Computed values

[PBEsol] trigonal RaPbSeO₆ (space group P312), in the unit cell of RaPbTeO₆ (remark: doubtful): static dielectric constant ε_0 = 15
[PBEsol] KRb3Ge2As4 (space group Cm) (remark: doubtful): static dielectric constant ε_0 = 12
[PBEsol] tetragonal ordered LiIn₀.₅Ga₀.₅Te₂ (space group I4̄2m) (remark: doubtful): static dielectric constant ε_0 = 11
[PBEsol] tetragonal LiBa₄AgC₂O₁₀ (space group I4̄2m): static dielectric constant ε_0 = 17
[r2SCAN] rhombohedral BeHgMg₂S₄ (space group R3m): static dielectric constant ε_0 = 10
[r2SCAN] orthorhombic ZrMo₂O₈ (space group Pmn2₁), +0.8% (001) biaxial strain: static dielectric constant ε_0 = 12
[r2SCAN] rhombohedral SrZnC₂O₆ (space group R3̄), -0.75% (101̄0) biaxial strain: static dielectric constant ε_0 = 12
[r2SCAN+D3(BJ)] BiInO2S (space group P4mm), on the lattice of BiGaO2S: static dielectric constant ε_0 = 23
[PBEsol] LiSr2AgO4 (space group P4/mmm) (remark: doubtful): static dielectric constant ε_0 = 14
[PBEsol] scheelite-type YVO4 (space group I41/a), -2% uniaxial strain along [001]: static dielectric constant ε_0 = 17 [observed: unstrained YVO4 (I41/amd): static permittivity 9.9 (polycrystal, microwave dielectric measurement)]
[r2SCAN] trigonal Na₃In₂GaO₆ (space group P3̄1m), under uniaxial strain of +2% in the [0001] direction: static dielectric constant ε_0 = 12
[r2SCAN+D3(BJ)-ATM] CaTlO6I (space group P312): static dielectric constant ε_0 = 12
[r2SCAN+D3(BJ)-ATM] tetragonal FrRbK₂OCl₂ (space group I4mm): static dielectric constant ε_0 = 9
[PBEsol] monoclinic RuBiSe (space group P2₁/c) (remark: doubtful): static dielectric constant ε_0 = 42
[PBEsol] monoclinic ordered ZnSiP₀.₅As₁.₅ (space group C2), +3% (001) biaxial strain (remark: doubtful): static dielectric constant ε_0 = 15
[PBEsol] HfSeH2 (space group R3m) (remark: doubtful): static dielectric constant ε_0 = 37